Task: estimate the LAK result for antifluorite Na2S (Fm-3m).
Answer: mean atomic volume 22.5 Å^3/atom
In the lab, Na2S (Fm-3m) shows a volume of 23.39 Å³/atom (diffraction).

Task: estimate the PBE0 result for Cs2CdGe3Se8 (P212121).
Answer: heat of formation -0.75 eV/atom

Q: What does RPA give for Zr5Ge3 (P6_3/mcm) (using the r²SCAN-relaxed structure)?
A: The binding energy per atom relative to free atoms is 6.03 eV/atom.

Task: estimate the HSE06 result for In4Se3 (Pnnm).
Answer: mean atomic volume 28.9 Å^3/atom

Q: What does PBE give for K2O2 (Cmce)?
A: The lattice parameter a is 6.809 Å, the cell length b is 7.055 Å and the unit-cell parameter c is 6.557 Å.
When it is measured, a = 6.736, b = 7.001, c = 6.479 Å (diffraction, on the paper's own axes).

Q: What does SCAN give for rock-salt YbS (Fm-3m)?
A: The transverse optical phonon frequency at the Γ point is 232 1/cm.
In the lab, it shows a zone-centre TO phonon of 195 cm⁻¹ (300 K).

Q: What does r2SCAN give for Yb (Fm-3m)?
A: The mean atomic volume is 35.1 Å^3/atom.
In experiments on Yb (P63/mmc), the volume is 41.63 Å³/atom (diffraction).

Q: What does HSE06+D3 give for rock-salt EuSe (Fm-3m)?
A: The low-frequency dielectric constant is 12.7.
Measurements on EuSe (Fm-3m) find a static permittivity of 9.4.

Q: What does LDA give for rock-salt LaN (Fm-3m)?
A: The compressional wave velocity v_p is 5.67 km s⁻¹, the transverse sound velocity is 3.14 km s⁻¹ and the Debye temperature is 399 K.
Measurements on LaN (Fm-3m) find a Debye temperature of 300 K (calorimetric).

Q: What does an optimally tuned hybrid with spin-orbit coupling give for Ruddlesden–Popper Sr3Ti2O7 (I4/mmm) (on the r2SCAN structure)?
A: The calculated bandgap energy is 3.92 eV.
In experiments on it, the band gap is 3.44 eV (powder, 295 K, diffuse reflectance).

Q: What does r2SCAN0 give for K2EuSiSe5 (P21/c)?
A: The lattice parameter a is 11.729 Å, the cell length b is 9.908 Å, the unit-cell parameter c is 8.950 Å and the lattice angle β is 91.61 degrees.

Q: What does LDA give for Cu4YBa2O8 (Cmmm)?
A: The polycrystalline shear modulus G is 53.6 GPa, the polycrystalline elastic modulus E is 142 GPa, the effective isotropic Poisson ratio is 0.328, the elastic stiffness c11 is 307 GPa, the elastic stiffness c12 is 97.4 GPa and the elastic stiffness c13 is 128 GPa.

Task: estimate the LAK result for α-BeCl2 (Ibam).
Answer: lattice parameter a 5.169 Å, cell length b 9.641 Å and unit-cell parameter c 5.242 Å
Experimentally, it has a = 5.285, b = 9.807, c = 5.227 Å (diffraction, on the paper's own axes).

Q: What does r2SCANh give for orthorhombic CaCl2 (Pnnm)?
A: The mean atomic volume is 28.1 Å^3/atom.
Measurements on CaCl2 (Pnnm) find a volume of 28.09 Å³/atom (diffraction).

Q: What does vdW-DF2 give for α-PtTi?
A: The spin magnetic moment of Ti is 0.00 Bohr magnetons.

Q: What does LDA give for CsSbS2 (P21/c)?
A: The heat of formation is -0.78 eV/atom.